Cu3Ge2Ir4 (space group No. 164), at the lattice parameters of Cu3Co4Ge2
functional: HSE06
DOS within ~0.2 eV of E_F: 0.383 states/eV per atom

Cu2HgSSnTe3 (space group No. 8), pressurized to 1.5 GPa
functional: optB88-vdW
DOS within ~0.2 eV of E_F: 0.079 states/eV per atom

VB (space group I41/amd)
functional: LDA
DOS within ~0.2 eV of E_F: 0.344 states/eV per atom

ordered In0.6Ga0.2Al0.2Sb (space group No. 160)
functional: OFR2
DOS within ~0.2 eV of E_F: 0.032 states/eV per atom

RhZnCu4 (space group F-43m), on the lattice of RhAuCu4
functional: vdW-DF-cx
DOS within ~0.2 eV of E_F: 0.461 states/eV per atom

WC-type NNb, (10-10)-plane biaxial strain: -2%
functional: PBEsol
DOS within ~0.2 eV of E_F: 0.126 states/eV per atom
directionally averaged bare plasma frequency: 2.073 eV
direction-averaged resistivity scaling figure of merit (ρ_0λ): 45.39 10⁻¹⁶ Ω m²
energy relative to the unstrained structure: 20.52 meV/atom
⟨σ_∥⟩ (tension positive): -15.98 GPa
experiment: NNb (Fm-3m): plasma energy 8.89 eV (film, Drude-Lorentz fit to a published dielectric function)

IrSn2 (space group No. 140)
functional: r²SCAN
DOS within ~0.2 eV of E_F: 0.332 states/eV per atom
directionally averaged bare plasma frequency: 5.134 eV
in-plane Drude plasma frequency: 5.603 eV
ω_p ∥ c: 4.035 eV
direction-averaged resistivity scaling figure of merit (ρ_0λ): 16.60 10⁻¹⁶ Ω m²
ρ_0λ within the basal plane: 14.48 10⁻¹⁶ Ω m²

HfTaTi2N4 (space group I4/mmm), on the lattice of HfZrTi2N4
functional: N12
DOS within ~0.2 eV of E_F: 0.463 states/eV per atom

K2NiO2Se2Sr2 (space group No. 139)
functional: PBEsol+SOC
DOS within ~0.2 eV of E_F: 0.519 states/eV per atom
largest atomic spin magnetic moment: 0.921 μ_B
maximum on-site orbital magnetic moment (absolute value): 0.159 μ_B

Pd2Si (space group No. 166)
functional: HSE06
DOS within ~0.2 eV of E_F: 0.184 states/eV per atom

Al2MoNi (space group No. 225), (001)-plane biaxial strain: +1%
functional: r²SCAN
DOS within ~0.2 eV of E_F: 0.811 states/eV per atom
⟨v_F⟩: 4.076 10⁵ m/s
directionally averaged bare plasma frequency: 5.727 eV
in-plane Drude plasma frequency: 5.776 eV
ω_p ∥ c: 5.627 eV
direction-averaged resistivity scaling figure of merit (ρ_0λ): 7.111 10⁻¹⁶ Ω m²

AuInSn (space group No. 186)
functional: HISS
DOS within ~0.2 eV of E_F: 0.378 states/eV per atom